First-principles data

YAuSi in #187 / OFR2 / volume: 20.3 Å³ per atom [measured: YAuSi (P63mc): volume 20.03 Å³/atom (diffraction)]
IrPtSi2 in #26 / vdW-DF-cx / theoretical band gap: 0.00 eV
MgHf3N in #221 / GGA-PBEsol / density of states within about 0.2 eV of the Fermi level: 0.506 states/eV per atom / shear modulus (Hill average): 74.51 GPa / Young's modulus (Hill average): 191.1 GPa / elastic constant C11: 249.3 GPa / elastic constant C12: 94.81 GPa / elastic constant C44: 72.73 GPa
RuRh in #129 / GGA-PBEsol / density of states within about 0.2 eV of the Fermi level: 1.039 states/eV per atom / mean Fermi velocity: 5.542 10⁵ m/s / Drude plasma energy (mean over directions): 9.000 eV / Drude plasma energy (in the basal plane): 9.424 eV / Drude plasma energy (along c): 8.084 eV / resistivity times mean free path, ρλ (mean over directions): 4.088 10⁻¹⁶ Ω m²
InGaSe2 in P21/m / GGA-PBEsol (remark: doubtful: it relaxed to a cell whose proportions differ from the given one's by over 8%) / static dielectric constant: 18.4
Zr2Si3C4Ge in #119 / HSE / theoretical band gap: 0.00 eV
KNaMgTe2 in #119 / MS2 / formation energy: -0.97 eV per atom
CdSiO3 in #148 / PET-OMat-S (machine-learned potential) / mean lattice thermal conductivity at 300 K: 6.818 W/(m K) / lattice thermal conductivity across the c axis at 300 K: 7.493 W/(m K) / lattice thermal conductivity along the c axis at 300 K: 5.469 W/(m K) / mean lattice thermal conductivity at 300 K with a single isotope of each element: 6.940 W/(m K)
ZnAl2SiN4 in I-42m / r2SCAN+SOC / theoretical band gap: 3.83 eV
PN2F5 in #1, pressurized to 3 GPa / rVV10 (remark: doubtful) / lattice constant a: 4.433 Å / lattice constant b: 4.672 Å / lattice constant c: 5.197 Å / change in volume: -17.64 %
CsCuSe in #11 / DD-PBE0 / theoretical band gap: 3.50 eV
rock-salt GaTe in Fm-3m, +2.25% biaxial strain in the (001) plane / optB88-vdW / lowest optical phonon at the zone centre (negative if imaginary): 25.47 cm⁻¹
InGa4PSb4 in #160 / r²SCAN / theoretical band gap: 0.00 eV
InAl3P2Sb2 in #8, strained +1.5% in shear between [010] and [001] / DSH / theoretical band gap: 1.38 eV
Bi3SbS3Te3 in Pm / SevenNet-0+D3(BJ) (machine-learned potential) / formation energy: -0.34 eV per atom
theta-TaN in P-6m2 / r²SCAN / bulk modulus: 361 GPa [measured: bulk modulus 351 GPa (powder, in situ high-pressure X-ray diffraction)]